Calculated properties

With GGA-PBE, we obtain for rhombohedral PdFe in R3̄m a lattice constant a of 2.723 Å, a lattice constant c of 13.06 Å, a density of 9.640 g/cm³, a mean distance to the nearest neighbour of 2.685 Å and a shortest distance between two atoms of 2.685 Å.

Calculations on the (112̄0) surface of trigonal MgZnSe₂ in P3m1 (10.4 Å film) with PBE0@PBE yield an ionization energy of 6.98 eV.

Calculations on Pb substituting for In in beta-InSe (6.25% Pb) with HSEsol (remark: doubtful) yield a net spin moment of the cell of 0.500 μB and a largest spin moment on one atom of 0.059 μB.

With PBE+D3, we obtain for orthorhombic Na₂CdCl₄ in Pbam a formation energy of -1.68 eV/atom.

With GGA-PBE, we obtain for the (112̄0) surface of rhombohedral Cs₂O in R3̄m (4.3 Å film) a mean distance to the nearest neighbour of 2.657 Å, a distance between the film's outermost nuclei of 2.705 Å and a shortest distance between two atoms of 2.657 Å.

With DFT-LDA, we obtain for the (110) surface of Ni2MnIn in Fm-3m (8.6 Å film) a density of states within about 0.2 eV of the Fermi level of 0.699 states/eV per atom, a spin polarisation near the Fermi level of -14.11 % and a largest spin moment on one atom of 3.766 μB.

Calculations on a freestanding sheet of CdCl2-type NiCl₂ (1 layer) with LDA+U yield a computed band gap of 2.78 eV. When bulk NiCl2 (R-3m) is measured, the band gap is 4.7 eV (single crystal, 100 K, photoconductivity).

With r²SCAN, we obtain for the (0001) surface of beta-Si₃N₄ (4.4 Å film) an ionization energy of 6.03 eV.

Calculations on the (110) surface of tetragonal ZnSnSb₂ in I4̄2d (4.4 Å film) with r²SCAN yield a computed band gap of 0.67 eV. When bulk ZnSnSb2 (chalcopyrite, I-42d) is measured, the band gap is 0.4 eV.

Calculations on a sheet of AlBN2 with TPSS yield an ionization energy of 5.34 eV.

Calculations on the (101̄0) surface of wurtzite CdO (15.5 Å film) with PBE+D2 yield an ionization energy of 5.46 eV.

Calculations on SrIn2S4 in Cccm with GGA-PBE yield a lattice constant a of 6.606 Å, a lattice constant b of 10.62 Å, a lattice constant c of 10.73 Å, a density of 3.933 g/cm³, a mean distance to the nearest neighbour of 2.571 Å and a mean distance from In to its 4 nearest neighbours of 2.513 Å.

Calculations on neutral antisite As on the Sb sublattice (site 1 of 4) in triclinic InGa₅As₂Sb₄ in P1 (24-atom cell, from the pure elements) with DFT-LDA (remark: doubtful: it includes the strain energy of another functional's geometry) yield a formation energy of 0.04 eV.

Calculations on the (110) surface of cubic Na₂Te in Fm3̄m (15.5 Å film) with GGA-PBE yield an ionization energy of 4.68 eV.

Calculations on Ni substituting for Co (site 2 of 2) in hexagonal MgCo₂ in P6₃/mmc (1 in 24) with GGA-PBEsol yield a lattice constant a of 4.745 Å, a lattice constant c of 7.759 Å, a mean distance from the doped site to its 6 nearest neighbours of 2.408 Å and a change in volume per atom of 0.018 %.

Calculations on vacancy-ordered double perovskite Cs₂SnCl₆ with HSE06@PBE yield a computed widest gap near the Fermi level of 4.008 eV and a computed gap between filled and empty levels of 4.008 eV. As measured, it has a band gap of 3.9 eV (vacancy-ordered double perovskite).

With RPBE, we obtain for a freestanding sheet of rhombohedral WSSe in R3m (2 layers) (remark: doubtful) an ionization energy of 4.22 eV.

Calculations on monoclinic InBr₃ in C2/m with LAK yield a hole mass (harmonic mean over directions) of 1.585 m_e.

Calculations on N substituting for C (site 1 of 4) in trigonal SnSi₃C₄ in P3m1 (under -1.5% of biaxial strain in the (0001) plane (on the ordered crystal's own axes), 1 in 16) with r²SCAN yield a substitution energy of 0.33 eV.

Calculations on monoclinic Ti₃F₆Br₂Cl₄ in C2/m with PBE+D3(BJ) yield a density of 2.622 g/cm³, a mean distance to the nearest neighbour of 2.086 Å, a lattice constant a of 8.727 Å, a lattice constant b of 15.49 Å, a lattice constant c of 5.521 Å and a β of the conventional cell of 108.4 °.

Calculations on the (112̄0) surface of hexagonal TaWN₂ in P6̄m2 (8.7 Å film) with GGA-PBE (remark: doubtful: it includes the strain energy of another functional's geometry) yield a surface energy of 2.22 J/m2.

Calculations on Zn substituting for Al (next to 4 Sb) in trigonal In₄Al₂P₃Sb₃ in P3m1 (1 in 6) with r²SCAN yield a lattice constant a of 4.293 Å, a lattice constant c of 21.25 Å, a mean distance from the doped site to its 4 nearest neighbours of 2.611 Å and a change in volume per atom of -0.724 %.

Calculations on cubic Sr₂CoH₆ in Fm3̄m with SevenNet-l3i5 (machine-learned potential) yield a volume of 11.6 Å³/atom.

With WC, we obtain for the (101̄1) surface of 3R-CaSi₂ (16.1 Å film) (remark: doubtful: it includes the strain energy of another functional's geometry) a surface energy of 1.02 J/m2.